DFT results

| Formula | Symmetry | System | Method | Result | expt. |
|---|---|---|---|---|---|
| CoNi3Al4 | No. 229 | - | DFT-PBEsol | a 5.710 Å; volumetric mass density 6.118 g/cm3; average nearest-neighbour interatomic distance 2.472 Å; shortest bond length from Ni to its first coordination sphere 2.472 Å; distance from Ni to its farthest first-shell neighbor 2.472 Å | - |
| SrZn2P2 | P-3m1 | - | DFT-PBEsol | a 4.043 Å; cell parameter along the c axis 7.013 Å; volumetric mass density 4.689 g/cm3; average nearest-neighbour interatomic distance 2.548 Å | a = 4.1 Å (powder, Guinier X-ray diffraction) |
| CaV2B2O7 | No. 167 | - | PBE+U | a 5.011 Å; cell parameter along the c axis 49.64 Å | - |
| CdZnSSe | No. 25 | under biaxial strain of +2% in the (010) plane | DFT-PBE | a 4.156 Å; cell length b 4.059 Å; cell parameter along the c axis 6.004 Å; volumetric mass density 4.736 g/cm3; average nearest-neighbour interatomic distance 2.486 Å; shortest bond length from Se to its first coordination sphere 2.494 Å | - |
| Li2BiAsF12 | No. 2 | under biaxial strain of +1.6% in the (001) plane | DFT-PBE | a 5.437 Å; cell length b 5.614 Å; cell parameter along the c axis 9.256 Å; volumetric mass density 3.734 g/cm3; average nearest-neighbour interatomic distance 1.915 Å; shortest bond length from As to its first coordination sphere 1.767 Å | - |
| Re2MoO9 | No. 164 | - | DFT-PBEsol | a 5.335 Å; cell parameter along the c axis 6.540 Å; volumetric mass density 6.308 g/cm3; average nearest-neighbour interatomic distance 1.878 Å | - |
| tetragonal barium lead oxide | - | - | DFT (r2SCAN) | a 6.022 Å; cell parameter along the c axis 8.726 Å; volumetric mass density 8.240 g/cm3; average nearest-neighbour interatomic distance 2.293 Å | BaPbO3 (perovskite, Pm-3m): density = 8.3 g/cm³ |
| HfIr3Rh3As4 | No. 38 | under biaxial strain of -1% in the (100) plane | DFT-PBE | a 3.785 Å; cell length b 7.241 Å; cell parameter along the c axis 12.68 Å; volumetric mass density 13.03 g/cm3; average nearest-neighbour interatomic distance 2.467 Å; shortest bond length from Ir to its first coordination sphere 2.380 Å | - |
| TiWN | No. 157 | - | DFT-PBE | a 5.139 Å; cell parameter along the c axis 4.807 Å; volumetric mass density 11.13 g/cm3; average nearest-neighbour interatomic distance 2.082 Å; shortest bond length from W to its first coordination sphere 2.073 Å; distance from W to its farthest first-shell neighbor 2.113 Å | - |
| Pt2Pd3Ge2Sn3 | P3m1 | at 6 GPa | DFT (r2SCAN) | a 4.023 Å; cell parameter along the c axis 13.61 Å; volumetric mass density 10.54 g/cm3; average nearest-neighbour interatomic distance 2.581 Å; shortest bond length from Pd to its first coordination sphere 2.481 Å; distance from Pd to its farthest first-shell neighbor 2.837 Å | - |
| InGa3Sb4 | P3m1 | +1.5% biaxial strain in the (0001) plane | DFT-PBEsol | a 4.448 Å; cell parameter along the c axis 14.36 Å; volumetric mass density 5.476 g/cm3; average nearest-neighbour interatomic distance 2.683 Å; shortest bond length from Ga to its first coordination sphere 2.657 Å; distance from Ga to its farthest first-shell neighbor 2.699 Å | - |
| W3Ag | P2/m | +1% biaxial strain in the (001) plane | DFT-PBE | a 2.728 Å; cell length b 4.596 Å; cell parameter along the c axis 5.362 Å; volumetric mass density 16.52 g/cm3; average nearest-neighbour interatomic distance 2.717 Å; shortest bond length from Ag to its first coordination sphere 2.728 Å | - |
| Fe6PtNi | No. 123 | - | DFT-PBEsol | a 3.914 Å; volumetric mass density 10.35 g/cm3; average nearest-neighbour interatomic distance 2.468 Å; shortest bond length from Ni to its first coordination sphere 2.444 Å; distance from Ni to its farthest first-shell neighbor 2.444 Å | - |
| Si4C3Ge | No. 6 | - | DFT-PBEsol | a 5.405 Å; cell length b 3.186 Å; cell parameter along the c axis 5.788 Å; volumetric mass density 3.682 g/cm3; average nearest-neighbour interatomic distance 1.950 Å; conventional unit-cell parameter β 90.32 deg | - |
| TaNbN2 | No. 156 | - | DFT-PBE | a 3.169 Å; cell parameter along the c axis 18.19 Å; volumetric mass density 9.506 g/cm3; average nearest-neighbour interatomic distance 1.982 Å | - |
| Sr2MgB2O6 | No. 12 | - | DFT-PBEsol | a 9.013 Å; cell length b 5.135 Å; cell parameter along the c axis 6.072 Å; volumetric mass density 4.278 g/cm3; average nearest-neighbour interatomic distance 1.660 Å; conventional unit-cell parameter β 118.8 deg | a = 9.046, b = 5.158, c = 6.103 Å (single crystal, 113 K, single-crystal X-ray diffraction, on the paper's own axes) |
| MgZnSe2 | No. 160 | at 4.5 GPa | DFT-PBEsol | a 3.985 Å; cell parameter along the c axis 19.70 Å; volumetric mass density 4.553 g/cm3; average nearest-neighbour interatomic distance 2.419 Å | - |
| Mg6CdZnO8 | No. 12 | - | DFT-PBE | a 20.20 Å; cell length b 3.056 Å; cell parameter along the c axis 5.306 Å; volumetric mass density 4.597 g/cm3; average nearest-neighbour interatomic distance 2.132 Å; conventional unit-cell parameter β 95.21 deg | - |
| hexagonal FeNiGe | - | under biaxial strain of +1.6% in the (11-20) plane | DFT-PBE | a 4.110 Å; cell parameter along the c axis 5.185 Å; volumetric mass density 8.351 g/cm3; average nearest-neighbour interatomic distance 2.428 Å; shortest bond length from Ni to its first coordination sphere 2.345 Å; distance from Ni to its farthest first-shell neighbor 2.721 Å | unstrained FeNiGe (P63/mmc): a = 4.025, c = 5.085 Å (300 K, powder X-ray diffraction) |
| CuPt-ordered In2AsSb | - | under biaxial strain of -1.5% in the (10-10) plane | DFT-PBEsol | a 4.485 Å; cell parameter along the c axis 21.55 Å; volumetric mass density 5.735 g/cm3; average nearest-neighbour interatomic distance 2.668 Å; shortest bond length from Sb to its first coordination sphere 2.760 Å; distance from Sb to its farthest first-shell neighbor 2.797 Å | - |
| lithium manganese dioxide | No. 70 | - | DFT-PBEsol | a 7.887 Å; cell length b 7.949 Å; cell parameter along the c axis 9.193 Å; volumetric mass density 4.328 g/cm3; average nearest-neighbour interatomic distance 1.936 Å | LiMnO2 (orthorhombic, Pmmn): density = 4.2 g/cm³ |
| Ge7S2Se5 | No. 166 | - | DFT-PBE | a 3.959 Å; cell parameter along the c axis 67.86 Å; volumetric mass density 5.232 g/cm3; average nearest-neighbour interatomic distance 2.788 Å | - |
| Na2Hf3Cl8 | No. 160 | under biaxial strain of +1.5% in the (11-20) plane | DFT (r2SCAN) | a 7.117 Å; cell parameter along the c axis 21.03 Å; volumetric mass density 4.728 g/cm3; average nearest-neighbour interatomic distance 2.614 Å; shortest bond length from Cl to its first coordination sphere 2.527 Å; distance from Cl to its farthest first-shell neighbor 2.852 Å | - |
| MgCd4ZnTe6 | No. 8 | under biaxial strain of +1% in the (001) plane | DFT (r2SCAN) | a 15.31 Å; cell length b 4.622 Å; cell parameter along the c axis 12.80 Å; volumetric mass density 5.292 g/cm3; average nearest-neighbour interatomic distance 2.776 Å; shortest bond length from Zn to its first coordination sphere 2.666 Å | - |